Calculations on Ti6CSb2 (space group P-62m) with optPBE-vdW yield a density of states within about 0.4 eV of the Fermi level of 0.912 states/eV per atom. With HSE12, we obtain for the Ga<sub>4</sub>Sc<sub>3</sub>Ge<sub>2</sub> (10-10) surface (space group #189) (film 5.9 angstroms in thickness) a work function of 3.5 eV. With PBEsol, we obtain for PtPd<sub>2</sub>F<sub>9</sub> (space group #150) a formation energy of -1.2 eV per atom. With mTASK, we obtain for a two-dimensional (2D) nanosheet of In<sub>2</sub>Te<sub>5</sub> (space group #12) (4 layers thick) an electron affinity of 3.6 eV. With r2SCAN+D3(BJ)-ATM, we obtain for the neutral Cu interstitial (Cu<sub>i</sub>) in Zn<sub>3</sub>Mg<sub>2</sub>S<sub>4</sub>Te (space group #8) (calculated in a cell of 30 atoms) (remark: doubtful: the moment doesn't fit the electron count, so bands are partly filled on this k-mesh) a computed gap between filled and empty levels of 0.000 eV. Calculations on GaTi<sub>3</sub>O<sub>6</sub> (space group #146) with optB88-vdW (remark: doubtful: it includes the strain energy of another functional's geometry) yield an energy of mixing from Ga2O3 and Ti2O3 in the R-3c structure of 69.78 meV/atom. With rSCAN, we obtain for AgCuAl2Te4 (space group I-42m) (remark: doubtful: it includes the strain energy of another functional's geometry) a formation energy of -0.4 eV per atom. With r2SCAN, we obtain for Zr<sub>3</sub>O (space group #163) a lattice constant a of 5.676 Å, a lattice constant c of 10.34 Å, a density of 6.670 g/cm³, a mean distance to the nearest neighbour of 2.298 Å and a mean distance from O to its 6 nearest neighbours of 2.300 Å. With PET-OMAD-S (machine-learned potential), we obtain for a neutral Mg vacancy (VMg) in ScY<sub>2</sub>MgC (space group #123) (supercell size: 40 atoms, reference: pure elements) a formation energy of 1.2 eV. Calculations on the (010) surface of Hg3Zn2SeTe4 (space group Imm2) (6.6 Å film) with HSE06 yield a computed band gap of 1.5 eV. With PBEsol+DMFT, we obtain for a Ti-on-Sn substitution (TiSn) (site 2 of 4) in Sn<sub>4</sub>HfS<sub>2</sub>Se<sub>8</sub> (space group #156) (1/12 substitution) a largest lasting moment of a d shell in the paramagnet of 0.000 μB and a largest instantaneous moment of a d shell of 1.372 μB. Calculations on Cs2CaI4 (space group I4/mmm) with r2SCAN+D3(BJ)-ATM yield a computed widest gap near the Fermi level of 4.170 eV and a computed gap between filled and empty levels of 4.170 eV. With DD-r2SCANH, we obtain for a neutral Al vacancy (VAl) in AlIn<sub>3</sub>P<sub>4</sub> (space group #121) (calculated in a cell of 32 atoms) (remark: doubtful: the moment doesn't fit the electron count, so bands are partly filled on this k-mesh) a computed widest gap near the Fermi level of 1.470 eV, a computed gap between filled and empty levels of 0.000 eV, a net spin moment of the cell of 0.750 μB and a largest spin moment on one atom of 0.087 μB. Measurements on AlIn3P4 (alloy, P63mc) find a band gap of 2.05 eV (nanostructure, 300 K, cathodoluminescence). Calculations on a neutral W-on-Ta antisite (WTa) (site 1 of 2) in MoWTa<sub>2</sub>S<sub>8</sub> (space group #156) (supercell size: 48 atoms, reference: pure elements) with r2SCAN+SOC (remark: doubtful: it includes the strain energy of another functional's geometry) yield a formation energy of 0.8 eV. With r2SCAN, we obtain for Ag3Zn3Al2 (space group C2/m) a formation energy of 0.0 eV per atom. With HSE06, we obtain for VTl<sub>2</sub>ClF<sub>5</sub> (space group #107) a largest spin moment on one atom of 1.024 μB.